When Hf2TaWC4 in #12 is calculated with LDA (VWN), the density of states within about 0.2 eV of the Fermi energy is 0.318 states/eV per atom. We ran MACE-MPA-0 (machine-learned potential) on Na2PdNiH6 in P-3m1 and found that its Voigt–Reuss–Hill shear modulus is 16.64 GPa, its Young's modulus (Voigt–Reuss–Hill average) is 43.90 GPa, its elastic stiffness c11 is 57.03 GPa, its elastic stiffness c12 is 19.64 GPa, its elastic stiffness c13 is 8.97 GPa and its elastic stiffness c33 is 226.5 GPa. We ran TM on PdS2 in Pnnm (+2.4% biaxial strain in the (100) plane) and found that its V/N is 17.8 Å³/atom. Experimentally, unstrained PdS2 (Pbca) has a volume of 18.99 Å³/atom (diffraction). We ran r2SCAN meta-GGA on La4Ni4Ge2AsP in #44 (+2.4% axial strain in the [010] direction) and found that its V/N is 20.8 Å³/atom. We ran PET-MAD-S 1.6 (machine-learned potential) on PbSnO3 (lead metastannate) in #140 (-1.5% biaxial strain parallel to (001)) and found that its strain energy per atom is 4.929 meV atom⁻¹ and its average of the two in-plane principal stresses (tension taken as positive) is -3.950 GPa. We ran PBEsol+D3 on SrHOCl in #186 and found that its calculated direct band gap is 4.882 eV. We ran r2SCAN meta-GGA on Cd3MnTe4 in #160 (FM state) and found that its length of lattice vector a is 4.612 angstrom, its unit cell dimension c is 44.96 angstrom, its theoretical density is 5.430 g/cc and its average nearest-neighbor distance is 2.805 angstrom. When Ga4TiO8 in #12 is calculated with r2SCAN meta-GGA, the min. O–1NN distance is 1.830 angstrom and the longest O bond length in the first coordination shell is 2.066 angstrom. When Zr2Ni3Si4 in #164 is calculated with OFR2 (remark: doubtful: the average over energy may be far from the value at the Fermi level itself, and can even change the other way), the density of states within about 0.2 eV of the Fermi energy is 0.414 states/eV per atom. We ran DFT (PBEsol) on NiCoGe in #107 and found that its E_form is -0.11 eV per atom. We ran DFT (PBEsol) on Mg2YIn3 in #65 and found that its density of states within about 0.2 eV of the Fermi energy is 0.419 states/eV per atom. When RbNa2Ag3P2 in #166 is calculated with HSE06 hybrid DFT, the E_form is -0.33 eV per atom.